Simulation summary

crystal  symmetry  system  measured  theory  remark  result
rhombohedral Sb<sub>2</sub>Se<sub>2</sub>Te  R-3m, no. 166  -1% [11-20] uniaxial strain  unstrained Sb2Se2Te (R3m): volume = 28.79 Å³/atom (diffraction)  rVV10  -  V/N 29.9 Å^3/atom
tetragonal K<sub>2</sub>TeCl<sub>4</sub>Br<sub>2</sub>  I4/mmm, no. 139  -  -  PET-OMAD-S (machine-learned potential)  -  V/N 30.2 Å^3/atom
monoclinic K<sub>7</sub>Ag<sub>5</sub>Sb<sub>4</sub>O<sub>16</sub>  P2, no. 3  -  -  DD-RSH-CAM  -  theoretical energy band gap 3.74 eV
cubic In<sub>3</sub>AlO  Pm-3m, no. 221  -  -  GGA-PBEsol  -  ΔH<sub>f</sub> -0.12 eV per atom
monoclinic Mg<sub>4</sub>ZnCdO<sub>6</sub>  C2, no. 5  uniaxial [010] strain of +2%, laterally clamped  -  HSE  -  theoretical energy band gap 3.56 eV
tetragonal MnFe<sub>5</sub>Ni<sub>2</sub>  P4<sub>2</sub>/mmc, no. 131  -  -  WC  -  magnetic moment per atom 2.21 μ_B/atom
Hf3PtS8  P-3m1  -  -  LDA  doubtful: it includes the strain energy of another functional's geometry  ΔH<sub>f</sub> -1.40 eV per atom
tetragonal V<sub>4</sub>Mo<sub>3</sub>Ir  P4/mmm, no. 123  -  -  GGA-PBEsol  -  reflectance at 589 nm 60.52 %; real part of the complex refractive index at 193 nm 0.858
tetragonal ordered Mg<sub>0.5</sub>Cd<sub>0.5</sub>Te  P4/mmm, no. 123  -  -  MACE-MPA-0 (machine-learned potential)  -  polycrystalline shear modulus in the Voigt-Reuss-Hill approximation 20.39 GPa; VRH Young's modulus 52.92 GPa; elastic stiffness coefficient c<sub>11</sub> 71.72 GPa; elastic stiffness coefficient c<sub>12</sub> 32.22 GPa; elastic stiffness coefficient c<sub>13</sub> 28.26 GPa; elastic stiffness coefficient c<sub>33</sub> 71.50 GPa
orthorhombic Ca<sub>4</sub>Ga<sub>3</sub>Ge  Pmm2, no. 25  -  -  r²SCAN  -  mass per unit volume 3.535 g/cm^3; mean nearest-neighbour (NN) spacing 2.871 Å; lattice constant a 4.215 Å; cell parameter along the b axis 4.443 Å; lattice parameter c 11.09 Å; avg. NN distance at the Ca site (7 neighbors) 3.190 Å
Ru5RhPt2  P3m1  +0.75% uniaxial strain along [11-20]  -  optB88-vdW  -  electronic density of states near the Fermi level (within about 0.2 eV) 1.049 states/eV per atom
tetragonal Sr<sub>3</sub>TiGeO<sub>7</sub>  I4mm, no. 107  -  -  GGA-PBEsol  -  average electron effective mass 0.59 m₀
rhombohedral As<sub>2</sub>SSe<sub>2</sub>  R-3m, no. 166  at 4 gigapascals  -  HSE06+D3(BJ)  -  theoretical direct gap E<sub>g</sub>,dir 0.389 eV
monoclinic Ca<sub>2</sub>LaNbO<sub>6</sub>  P2<sub>1</sub>/c, no. 14  -1% [001] uniaxial strain  -  PET-MAD-S 1.6 (machine-learned potential)  -  energy difference ΔE with respect to the unstrained lattice 0.571 meV/atom; stress along the uniaxial loading direction (positive for tension) -1.316 GPa
DyCuPb  P63mc  -  -  PET-OMat-S (machine-learned potential)  -  ΔH<sub>f</sub> -0.39 eV per atom
AgCo3Al4  P4/mmm  -  -  MACE-MPA-0 (machine-learned potential)  -  ΔH<sub>f</sub> -0.46 eV per atom